1. ZrNbCSi (space group R3m): r2SCAN meta-GGA volume 15.1 Å³ per atom
2. orthorhombic Ge3SO6 (space group No. 63): r2SCAN+rVV10 volume 14.3 Å³ per atom
3. tetragonal BaPbHfZrO6 (space group No. 82): DFT (PBEsol) volume 14.2 Å³ per atom
4. GeSnO4 (space group Cmmm): WC volume 11.1 Å³ per atom
5. monoclinic GeSiN2O (space group No. 4): DFT (PBE) volume 13.2 Å³ per atom
6. zinc blende HgSe, +1.2% biaxial strain parallel to (001): PET-OMat-S (machine-learned potential) volume 31.1 Å³ per atom [lab value: unstrained HgSe (F-43m): volume 28.15 Å³/atom (diffraction)]
7. tetragonal ordered Nb0.75Ta0.25Co3 (space group No. 123): DFT (PBE) volume 12.0 Å³ per atom
8. orthorhombic FeB (space group No. 62), uniaxially strained by +1.2% along [010]: MACE-MPA-0 (machine-learned potential) volume 7.8 Å³ per atom [lab value: unstrained FeB (Pnma): volume 8.23 Å³/atom (300 K, diffraction)]
9. rhombohedral AuNiS2 (space group No. 166): DFT (PBEsol) volume 16.7 Å³ per atom
10. cubic Li2AgIn (space group No. 216): r2SCAN meta-GGA volume 17.4 Å³ per atom [lab value: volume 17.74 Å³/atom (diffraction)]
11. cubic NiO (space group No. 216): PET-OMat-S (machine-learned potential) volume 12.2 Å³ per atom [lab value: NiO (Fm-3m): volume 9.12 Å³/atom (diffraction)]
12. tetragonal ordered Hf0.6Ti0.4O2 (space group No. 139): DFT (PBEsol) volume 10.0 Å³ per atom
13. cubic TlCl (space group No. 225): DFT (PBE) volume 34.7 Å³ per atom [lab value: TlCl (Pm-3m): volume 29.68 Å³/atom (diffraction)]
14. tetragonal ordered Hf0.5Zr0.5N (space group No. 123), +1% biaxial strain parallel to (001): MS2 volume 11.9 Å³ per atom
15. monoclinic IrNiGeSi (space group No. 6): rev-vdW-DF2 volume 14.1 Å³ per atom
16. trigonal ordered In0.5Al0.5Sb (space group No. 156), +1.2% biaxial strain parallel to (0001): SevenNet-0 (machine-learned potential) volume 33.6 Å³ per atom